{"compound": "BaCoO2", "space_group": "P3121", "method": "MACE-MPA-0 (machine-learned potential)", "average volume per atom [Å³/atom]": 17.4, "experiment": "volume = 16.62 Å³/atom (diffraction)"}
{"compound": "Ti₃AlC", "space_group": "Pm3̄m", "method": "DFT-PBEsol", "average volume per atom [Å³/atom]": 14.2}
{"compound": "TaWC2", "space_group": "P-6m2", "method": "PET-MAD-S 1.6 (machine-learned potential)", "average volume per atom [Å³/atom]": 11.0}
{"compound": "Ru₄Sb₃AsS₄", "space_group": "P1", "method": "PET-OMAD-S (machine-learned potential)", "average volume per atom [Å³/atom]": 17.6}
{"compound": "KAuO₂", "space_group": "Cmcm", "method": "PET-OMat-S (machine-learned potential)", "average volume per atom [Å³/atom]": 20.6, "experiment": "KAuO2 (Pmmm): volume = 15.75 Å³/atom (diffraction)"}
{"compound": "CdBe2HgTe4", "space_group": "I-4", "method": "SevenNet-l3i5 (machine-learned potential)", "average volume per atom [Å³/atom]": 29.2}
{"compound": "Cs₂CuMnCl₆", "space_group": "I4/mmm", "method": "SevenNet-0 (machine-learned potential)", "average volume per atom [Å³/atom]": 28.6}
{"compound": "Sc₈PdCu₂", "space_group": "C2/m", "method": "DFT (r2SCAN)", "average volume per atom [Å³/atom]": 20.6}
{"compound": "Cd₂Hg₄Zn₆Te₃Se₉", "space_group": "Fmm2", "method": "DFT-PBEsol", "average volume per atom [Å³/atom]": 26.8}
{"compound": "HfTiPd", "space_group": "P4/mmm", "method": "DFT (r2SCAN)", "average volume per atom [Å³/atom]": 17.6}
{"compound": "Ta₂Se₅", "space_group": "Pmmn", "method": "rev-vdW-DF2", "average volume per atom [Å³/atom]": 32.0}
{"compound": "Pb₂TeO₅", "space_group": "C2/m", "method": "MACE-MPA-0 (machine-learned potential)", "average volume per atom [Å³/atom]": 18.8, "experiment": "Pb2TeO5 (Cc): volume = 14.62 Å³/atom (diffraction)"}